DFT results

## PtNiSe4 in C2/m
rVV10 results
lowest optical phonon frequency at Γ (imaginary shown as negative): 86.08 1/cm

## AgPdCuSn in No. 119
HSE06 results
lowest optical phonon frequency at Γ (imaginary shown as negative): 75.86 1/cm

## Cu4Ni2Sn3Sb3 in No. 155, (11-20) biaxial strain, ε = +1%
r2SCAN results
volume per atom: 18.4 Å^3/atom

## lanthanum niobate in No. 88, (001) biaxial strain, ε = -0.8%
MACE-MPA-0 (machine-learned potential) results
volume per atom: 14.4 Å^3/atom
measured: unstrained LaNbO4 (C2/c): volume 13.95 Å³/atom (diffraction)

## akimotoite (magnesium metasilicate) in No. 148
SCAN+rVV10 results
volume per atom: 8.7 Å^3/atom
measured: volume 8.75 Å³/atom (diffraction)

## 2H-tin disulfide in No. 164, +0.8% [11-20] uniaxial strain
DD-RSH-CAM results
calculated band gap: 2.44 eV
measured: unstrained SnS2 (P-3m1): band gap 2.28 eV (single crystal, XPS and inverse photoemission)

## ThCr2Si2-type BaRu2As2 in I4/mmm
optB86b-vdW results
E_f: -0.67 eV atom⁻¹

## Cs2BaCa2Se4 in No. 12
PBEsol results
ε(0): 10.8

## Hg4Se3Te in No. 8
Stillinger-Weber (force field) results
lowest optical phonon frequency at Γ (imaginary shown as negative): 42.40 1/cm

## Rb2PbZnF6 in No. 225, at 2.5 GPa
r2SCAN results
lattice constant a: 8.755 Å
theoretical density: 5.518 g/cm³
nearest-neighbor distance averaged over all atoms: 2.261 Å
shortest Rb–neighbor distance in the first coordination shell: 3.101 Å
longest center-to-vertex distance in the Rb coordination polyhedron: 3.101 Å
ΔV/V0: -3.636 %

## beta-zirconium molybdate, under uniaxial strain of +2% in the [100] direction, other dimensions fixed
HSE06 results
calculated band gap: 4.30 eV

## MoNi in P4/mmm
PBEsol results
ρ(300 K): 15.7 μΩ-cm

## Hf2TiSe6 in No. 148, (0001) biaxial strain, ε = +3%
LDA results
remark: doubtful: the gap is so narrow that the bands may be crossed or inverted
calculated min. direct gap: 0.369 eV

## Nb3B4 in No. 71
r²SCAN+rVV10+SOC results
average DOS within approximately ±0.2 eV of the Fermi level: 0.282 states/eV per atom

## Cu3In in No. 221
PET-OMAD-S (machine-learned potential) results
Hill-averaged shear modulus GH: 39.24 GPa
VRH-averaged elastic modulus E: 105.8 GPa
elastic stiffness c11: 141.3 GPa
elastic stiffness c12: 103.8 GPa
elastic stiffness c44: 63.95 GPa
Poisson's ratio (Voigt–Reuss–Hill average): 0.348

## CoPtNiSi3 in R3m
PBEsol results
bulk modulus B0: 185 GPa